Formula & Symmetry & System & Method & Remark & Result & experiment \\
\hline
rhombohedral Ni$_5$Pt$_2$ & No. 166 & - & PBEsol & - & formation energy 0.03 eV per atom & - \\
monoclinic S$_6$ScTa & No. 6 & neutral Sc-site vacancy (V$_{\mathrm{Sc}}$), 32-atom cell, chemical potentials of the pure elements & LDA & doubtful: it includes the strain energy of another functional's geometry & formation energy 7.03 eV & - \\
rhombohedral Al$_2$O$_3$ (aluminum(III) oxide) & No. 148 & (11$\bar{2}$0) surface, 4.8 Å thick & PBE & doubtful: it includes the strain energy of another functional's geometry & surface energy 1.46 J/m² & Al2O3 (phase not stated): mean surface energy = 0.905 J/m² (polycrystal) \\
orthorhombic HfO$_8$TiZr$_2$ & No. 21 & Y dopant on a Zr site (Y$_{\mathrm{Zr}}$), substituted fraction x = 1/6 & PBEsol & - & net spin moment of the cell 1 μB; largest spin moment on one atom 0.336 μB & - \\
hexagonal Ge$_3$Si & No. 186 & - & MACE-MPA-0 (machine-learned potential) & - & volume 22.6 Å³ per atom & - \\
B20 manganese silicide & - & - & LDA & doubtful: it includes the strain energy of another functional's geometry & formation energy -0.55 eV per atom & formation enthalpy = -14.48 kcal/mol (298 K) \\
HfN & Immm & - & SCAN & - & density of states within about 0.4 eV of the Fermi level 0.286 states/eV per atom & - \\
TiN (titanium(III) nitride) & - & - & LDA & - & lattice constant a 4.176 Å & a = 4.24 Å (rock salt, 300 K) \\
trigonal HfS$_4$Ti & No. 164 & neutral Hf interstitial (Hf$_{\mathrm{i}}$), 24-atom supercell & LDA & - & largest spin moment on one atom 0.001 μB & - \\
Na3K2F5 & R-3m & neutral H interstitial, 30-atom cell, from the pure elements & PBEsol & - & formation energy 2.82 eV & - \\
trigonal In$_2$PSb & No. 156 & - & PBEsol & - & lattice constant a 4.369 Å; lattice constant c 7.219 Å; density 5.321 g/cm³; mean distance to the nearest neighbour 2.622 Å; mean distance from P to its 4 nearest neighbours 2.609 Å & - \\
CoCr & - & (110) surface slab, thickness ≈ 9 Å, indexed as {100} in the underlying cubic cell & LDA & - & theoretical band gap 0.00 eV & - \\
orthorhombic PtRu$_3$ & No. 44 & (100) surface, 4.1 Å thick & PBEsol & - & surface energy 3.12 J/m² & - \\
In3Ga2PAs4 & Cm & - & PBEsol & - & lattice constant a 7.197 Å; lattice constant b 4.158 Å; lattice constant c 17.20 Å & - \\
orthorhombic GeSiTi & No. 22 & (110) surface, 4.3 Å thick & PBE & - & surface energy 1.65 J/m² & - \\
tetragonal LuS$_4$V & No. 141 & Mo dopant on a vanadium site (Mo$_{\mathrm{V}}$), substituted fraction x = 1/6 & PBEsol & - & substitution energy 1.41 eV & - \\
monoclinic Al$_5$GaSb$_6$ & No. 8 & Si dopant on an Al site (Si$_{\mathrm{Al}}$) (site 2 of 3), doped with 20% silicon & PBE & - & theoretical gap between filled and empty levels 0.000 eV; theoretical widest gap near the Fermi level 0.369 eV & - \\
Sr3CuFe2O6 & Pmmm & - & CHGNet 0.3.0 (machine-learned potential) & - & bulk modulus 94 GPa & - \\
cubic Ru$_2$TaTi & No. 225 & neutral Ru-site vacancy (V$_{\mathrm{Ru}}$), 32-atom supercell & PBE & - & mean outward shift of the defect site's first shell of neighbours -0.082 Å; largest shift of a host atom 0.093 Å & - \\
monoclinic Ni$_3$PtSi$_4$ & No. 6 & neutral C interstitial (C$_{\mathrm{i}}$), 32-atom cell, chemical potentials of the pure elements & r2SCAN & - & formation energy 2.82 eV & - \\
Hf2Zr3N5 & C2/m & (100) surface, 9.3 Å film & PBEsol & - & surface energy 2.87 J/m² & - \\
hexagonal AgLi$_2$P & No. 194 & (0001) surface, 3.8 Å thick & PBE & - & electron affinity 1.95 eV & - \\
Zr2IrAuSn2 & R3m & (11-20) surface, 9.0 Å film & PBE & doubtful: it includes the strain energy of another functional's geometry & surface energy 1.61 J/m² & - \\
CdZn5O6 & R3 & - & PBEsol & - & formation energy -1.40 eV per atom & - \\
CoIrCl6 & - & sheet & PBE & - & electron affinity 5.33 eV & - \\
tetragonal SrHfO3 & I4/mcm & - & PBE & - & volume 14.0 Å³ per atom & - \\
KFeF3 & I4/mcm & neutral K vacancy, 30-atom cell & HSE06 & - & net spin moment of the cell 25 μB; largest spin moment on one atom 3.618 μB & - \\
RuCuAl2 & P4/mmm & Si substituting for Al, 1 in 16 & LDA & doubtful: it includes the strain energy of another functional's geometry & substitution energy 0.48 eV & - \\
trigonal C$_2$Si & No. 156 & (11$\bar{2}$0) surface, 8.8 Å thick & HSE03 & - & ionization energy 5.08 eV & - \\
tetragonal BO$_4$Sb & No. 141 & - & r2SCAN & - & lattice constant a 6.235 Å; lattice constant c 5.546 Å & - \\
Ga2TeSe & Cm & - & r2SCAN+D3(BJ) & - & mean spacing of the layers 7.337 Å & - \\
tetragonal LuN (lutetium(III) nitride) & No. 139 & biaxially strained by -0.8% in the (001) plane & PBE & - & density of states within about 0.4 eV of the Fermi level 0.047 states/eV per atom & - \\